Calculated properties

1. CBrN [P4/nmm], at 0.5 GPa: HSE06+D3 relative volume change -7.696 %
2. InNbBr5 [Imma]: PET-MAD-S 1.6 (machine-learned potential) minimum optical phonon frequency ω_min at the Γ point (imaginary modes negative) -28.66 cm^-1
3. BaCoO8S2 [R-3]: r2SCAN meta-GGA calculated band-gap energy 1.88 eV
4. Ba2NbO6Zr [P4/mmm]: DFT (PBEsol) density of electronic states g(E) within roughly 0.2 eV on either side of the Fermi level 0.241 states/eV per atom
5. CGeSi [I-4m2], (001) in-plane biaxial strain of +1.5%: r2SCAN meta-GGA a-axis lattice constant 3.433 Å, c 14.52 Å, ρ 4.375 g/cc, average nearest-neighbor distance ⟨d_NN⟩ 2.049 Å, minimum distance from C to its nearest neighbors 1.991 Å, longest C–neighbour distance in the first coordination sphere 2.044 Å
6. Al6N2P3As [Cm]: DFT (PBEsol) heat of formation -0.65 eV per atom
7. Bi2O2Se [I4/mmm], -0.75% uniaxial strain along [100]: PBEsol+D3(BJ) orientationally averaged effective hole mass (harmonic average) 0.460 m_e; vs lab value: unstrained Bi2O2Se (I4/mmm): hole mass 2.41 m_e (single crystal, longitudinal, ARPES)
8. AgMo [Pmma], in the MoPt lattice: HSE06 hybrid DFT density of electronic states g(E) within roughly 0.2 eV on either side of the Fermi level 0.510 states/eV per atom, mean Fermi speed 6.150 10⁵ m/s
9. CSi8Sn [R3m]: DFT-LDA volume per atom 18.7 A^3/atom
10. Ba4O10Sn3 [I4/mmm]: SevenNet-0 (machine-learned potential) volume per atom 15.7 A^3/atom
11. FeAu3F7 [Cmmm]: DFT (PBEsol) heat of formation -0.98 eV per atom
12. EuNiSn3 [I4mm]: BEEF-vdW density of electronic states g(E) within roughly 0.2 eV on either side of the Fermi level 0.416 states/eV per atom, spin polarization near the Fermi level 18.59 %, maximum local spin moment 6.614 μB
13. NiTi [P-3], uniaxial strain ∥ [0001]: -1%: HSE06 hybrid DFT calculated band-gap energy 0.00 eV; vs lab value: unstrained NiTi (austenite, Pm-3m): band gap 0 eV (metallic, no gap)
14. Li4S6SiSn [P1], uniaxial strain ∥ [100]: +4.5%: PET-OMAD-S (machine-learned potential) volume per atom 20.8 A^3/atom
15. FrRbMnF5 [Pmmm]: HSE06 hybrid DFT a-axis lattice constant 4.235 Å, cell parameter along the b axis 6.085 Å, c 6.679 Å, ρ 4.423 g/cc, average nearest-neighbor distance ⟨d_NN⟩ 2.207 Å
16. MgN2Ti [I4_1/amd]: HSE06 hybrid DFT volume per atom 9.6 A^3/atom